Computed values

Crystal, Symmetry, Case, Functional, Remark, Highest zone-center phonon [cm⁻¹], observed
Hg1 Te1, P4_2/mnm, under biaxial strain of +1.5% in the (001) plane, optPBE-vdW, without LO-TO splitting, 121, "Hg1 Te1 (zinc blende, F-43m): highest zone-centre phonon = 116 cm⁻¹ (film, 1.5 K, resonant Raman scattering)"
ordered WS1.75Se0.25, Cm, -, r2SCAN+D3(BJ), without LO-TO splitting, 440, -
Fe5 Ga2 Ni1, I4/mmm, under biaxial strain of -3% in the (100) plane, HSE06, without LO-TO splitting, 315, -
As1 F4 K1, C2, "biaxially strained by +1.5% in the (001) plane, cell otherwise fixed", PBEsol, without LO-TO splitting, 591, -
CrB-type NiB, -, "-4.5% strain along [010], no Poisson relaxation", HISS, without LO-TO splitting, 857, -
GeSi4C4Sn, I-4, -, PET-OMat-S+D3(BJ) (machine-learned potential), without LO-TO splitting, 761, -
Pb2 Se2 Sn1 Te1, P-3m1, under biaxial strain of +3% in the (10-10) plane, r²SCAN, without LO-TO splitting, 136, -
Ag1 Al1 Ti1, Immm, -, EAM (force field), without LO-TO splitting, 284, -